gallium telluride (GaTe) (space group I4/mcm) by optB86b-vdW (remark: doubtful: it includes the strain energy of another functional's geometry) => formation energy from the elements -0.23 eV atom⁻¹; vs observed: GaTe (C2/m): formation enthalpy = -78 kJ/mol (298 K, calorimetry)
NbWS4 (space group P-6m2), P substituting for S (next to 3 W), 6.25% P by PBE+D3(BJ) => length of lattice vector a 3.234 Å, length of lattice vector c 11.87 Å, avg. dopant–NN distance (3 neighbors) 2.429 Å, change in average atomic volume -0.463 %
ytterbium magnesium antimonide YbMg2Sb2 (space group P-3m1), (0001) surface plane, thickness t = 22.2 Å by HSE03 (remark: 4f levels left out) => computed energy band gap 1.40 eV
MoW3 (space group I4/mmm), Nb substituting for Mo, under +1% of biaxial strain in the (001) plane, 12.5% Nb by DFT (PBEsol) => length of lattice vector a 4.494 Å, length of lattice vector c 6.266 Å, avg. dopant–NN distance (8 neighbors) 2.756 Å, change in average atomic volume 0.361 %
calcium zinc fluoride CaZnF4 (space group I41/a), (001) surface plane, thickness t = 5.5 Å by DFT (r2SCAN) => surface energy γ 0.59 J/m^2
3R-molybdenum diselenide, 2D sheet, 3 ML by PBE+D3(BJ) => computed minimum direct energy gap 1.397 eV; vs observed: bulk MoSe2 (P63/mmc): smallest direct gap = 1.47 eV (single crystal, optical absorption)
(001)-oriented α-cristobalite germania surface (space group P41212), thickness t = 9.1 Å by HSE06@PBE => computed energy band gap 3.87 eV; vs observed: bulk GeO2 (rutile, P42/mnm): band gap = 4.68 eV
(10-10)-oriented epsilon-tantalum nitride surface (space group P-62m), thickness t = 7.5 Å by AM05 => computed energy band gap 0.00 eV; vs observed: bulk TaN (ε, hexagonal, P-62m): band gap = 0 eV (a metal, no gap)
ZnGePAs (space group R3m) by PET-MAD-S 1.6 (machine-learned potential) => mean atomic volume 21.5 Å3/atom
aluminum gallium phosphide Al5GaP6 (space group P31m) by HSE06@PBE => computed energy band gap 2.46 eV
(001)-oriented rock-salt hafnium nitride surface, thickness t = 13.6 Å by PET-OMat-S (machine-learned potential) => surface energy γ 1.10 J/m^2
spinel LiO4Ti2, boron on the oxygen site (B_O), x_B = 6.25% by DFT-LDA => near-Fermi-level density of states (DOS, window half-width ≈ 0.4 eV) 0.178 states/eV per atom